1. ClO3Rb (space group R3m, No. 160): hybrid DFT (HSE06) formation enthalpy -0.69 eV atom⁻¹ [experimental value: formation enthalpy = -93.8 kcal/mol (298 K)]
2. Li2GeO3 (space group Cmc21): LAK formation enthalpy -2.15 eV atom⁻¹
3. Th3N4 (space group R-3m): HSE06+D3 formation enthalpy -1.79 eV atom⁻¹ [experimental value: formation enthalpy = -1315 kJ/mol, or -1.947 eV/atom (298.15 K, National Bureau of Standards evaluation of thermochemical measurements)]
4. NaCaB5O6(OH)6·5H2O (space group P-1): rVV10 formation enthalpy -1.71 eV atom⁻¹
5. Nd2O7Zr2 (space group Fd-3m, No. 227): HSEsol formation enthalpy -3.68 eV atom⁻¹ [experimental value: formation enthalpy = -4122 kJ/mol (298 K)]
6. perovskite F3KNi (space group Pm-3m, No. 221): rVV10 formation enthalpy -2.40 eV atom⁻¹
7. CdO (space group Fm-3m, No. 225): rev-vdW-DF2 formation enthalpy -1.16 eV atom⁻¹ [experimental value: formation enthalpy = -258.2 kJ/mol (fcc, 298 K)]
8. Ca4LaO(BO3)3 (space group Cm): hybrid DFT (HSE06) formation enthalpy -3.08 eV atom⁻¹
9. δ-AsNaSe2: MS2 formation enthalpy -0.60 eV atom⁻¹
10. L21 Ru2SnTi: PBE+D3 formation enthalpy -0.61 eV atom⁻¹
11. Nb2O6Sn (space group C2/c, No. 15): vdW-DF3-opt2 formation enthalpy -2.58 eV atom⁻¹
12. cubic vacancy-ordered double perovskite I6Rb2Te: r2SCAN+rVV10 formation enthalpy -0.88 eV atom⁻¹
13. beta-F3Y: DFT (PBEsol) formation enthalpy -4.16 eV atom⁻¹ [experimental value: formation enthalpy = -1718 kJ/mol, or -4.452 eV per atom (at 298 K)]
14. C14 Al2Hf (space group P63/mmc, No. 194): vdW-DF2 formation enthalpy -0.42 eV atom⁻¹
15. RTP (O5PRbTi): DFT (PBEsol) formation enthalpy -2.69 eV atom⁻¹
16. rock salt SrTe (space group Fm-3m, No. 225): HSE06, corrected for spin-orbit coupling formation enthalpy -1.95 eV atom⁻¹